Computed values

[MACE-MPA-0 (machine-learned potential)] MgZnO2 (P3m1, no. 156), P3m1 order with 33% unlike pairs: average volume per atom = 12.3 Å^3/atom
[GGA-PBEsol] Gd2CuO4 (I4/mmm, no. 139): average volume per atom = 12.5 Å^3/atom; vs expt.: volume = 12.75 Å³/atom (diffraction)
[SevenNet-l3i5 (machine-learned potential)] Hf3TiN4 (Pm-3m), +1% uniaxial strain along [111]: average volume per atom = 11.3 Å^3/atom
[PET-OMat-S (machine-learned potential)] MoSSe, freestanding sheet, +0.5% uniaxial strain in its plane, at right angles to a shortest lattice vector: strain energy per atom = 0.205 meV per atom, in-plane uniaxial stress (+ tensile, − compressive) = 0.469 N/m
[LDA] ZnSnSSe (P3m1, no. 156): harmonic average of the effective mass of holes over crystal directions = 0.179 mₑ, Hill-averaged shear modulus G_H = 20.52 GPa, Young's modulus (Voigt–Reuss–Hill average) = 51.42 GPa, elastic stiffness constant C11 = 99.07 GPa, elastic stiffness constant C12 = 30.80 GPa
[r²SCAN] Cd3ZnO4 (P1, no. 1) (remark: doubtful: it includes the strain energy of another functional's geometry): ΔH_f = -1.28 eV/atom
[PBE+D4] In6Al2N7As (Cm, no. 8), +1.12% shear strain between [001] and [010]: density of states within about 0.4 eV of the Fermi energy = 0.059 states/eV per atom
[GGA-PBEsol] Pt2GeSi (Pmn2_1, no. 31), -1% biaxial strain in the (010) plane: calculated band-gap energy = 0.00 eV